Calculated properties

Task: estimate the GGA-PBE result for Ge₅SnN₈ in I4̄, no. 82.
Answer: calculated minimum direct energy gap 1.739 eV

Task: estimate the GGA-PBE result for Ag₃Co₃Sn₂ intermetallic in R3m, no. 160 (spin-polarized, FM).
Answer: total magnetic moment per atom 0.3 μB/atom

Q: What does PET-OMat-S (machine-learned potential) give for sinoite (Si₂N₂O) (+2% strain applied along the [100] axis)?
A: The lowest zone-centre optic mode frequency (negative when imaginary) is 177.1 cm⁻¹.

Q: What does mBJ give for MgNiO₂ (magnesium nickel oxide) in R3̄m, no. 166?
A: The hole effective mass (harmonic mean over directions) is 2.037 m_e and the maximum atom-resolved spin moment is 1.767 μ_B.

Task: estimate the GGA-PBE result for Al₄Te₂SeS in Pm, no. 6 (remark: doubtful).
Answer: electron effective mass m* 0.54 m_e

In experiments on TlInTe2 (I4/mcm), the volume is 32.38 Å³/atom (diffraction).
Task: estimate the r²SCAN result for tetragonal TlInTe₂ in I4/mcm, no. 140.
Answer: cell volume per atom 34 A^3/atom

Task: estimate the PET-OMat-S (machine-learned potential) result for Co2FeAl in Cmmm (Cmmm order with 67% unlike pairs).
Answer: incompressibility 184 GPa

Q: What does rev-vdW-DF2 give for InAlB₂N₄ in P6̄m2, no. 187?
A: The crystallographic density D_x is 3.575 g/cm³, the average nearest-neighbor distance is 1.781 Å, the unit-cell parameter a is 3.085 Å, the unit cell dimension c is 12.37 Å and the ⟨d⟩ from the In site to its 3 NNs is 1.781 Å.

As measured, unstrained EuTiO3 (perovskite type, Pm-3m) has a density of 6.952 g/cm³ (X-ray cell volume). As measured, unstrained EuTiO3 (tetragonal perovskite, I4/mcm) has a = 5.512, c = 7.816 Å (100 K, synchrotron powder XRD).
Q: What does LDA give for EuTiO₃ (europium titanium oxide) in I4/mcm, no. 140 ((001)-plane biaxial strain: -1.2%)?
A: The unit-cell parameter a is 5.304 Å, the unit cell dimension c is 7.849 Å, the crystallographic density D_x is 7.455 g/cm³, the average nearest-neighbor distance is 2.034 Å, the smallest first-neighbour distance of oxygen is 1.921 Å and the longest O bond length in the first coordination shell is 1.962 Å.

Task: estimate the GGA-PBEsol result for GaAlN₂ (gallium aluminum nitride) in Pm, no. 6 ((100)-plane biaxial strain: -1.5%).
Answer: longest Ga bond length in the first coordination shell 2.112 Å and strain perpendicular to the (100) plane 0.708 %

Task: estimate the GGA-PBEsol result for PbMoCSn in Pmm2.
Answer: enthalpy of formation 0.8 eV/atom

Task: estimate the GGA-PBEsol result for BaCaNb₂O₆ (barium calcium niobium oxide) in Amm2, no. 38.
Answer: enthalpy of formation -2.9 eV/atom

Task: estimate the r²SCAN result for Ag₃Zn₃CdSn intermetallic in Pmm2, no. 25 (remark: doubtful).
Answer: DOS within ~0.2 eV of E_F 0.264 states/eV per atom

Task: estimate the MACE-MPA-0 (machine-learned potential) result for PbGe₅ (lead germanide) in P3m1, no. 156.
Answer: C44 21.34 GPa, polycrystalline Poisson's ratio ν (Hill average) 0.306, isotropic aggregate V_P 3.851 km s⁻¹, v_t (polycrystal) 2.036 km s⁻¹ and Debye temperature (elastic) 228.4 K

As measured, GaN (P63mc) has a band gap of 3.4 eV (hexagonal).
Q: What does PBEsol0 give for GaN (gallium nitride)?
A: The calculated electronic band gap is 3.6 eV.

Q: What does SevenNet-l3i5 (machine-learned potential) give for fluorite-type NiSi₂ ((111)-plane biaxial strain: -1%)?
A: The energy relative to the unstrained structure is 0.930 meV atom⁻¹ and the half-trace of the in-plane stress tensor (compression negative) is -1.084 GPa.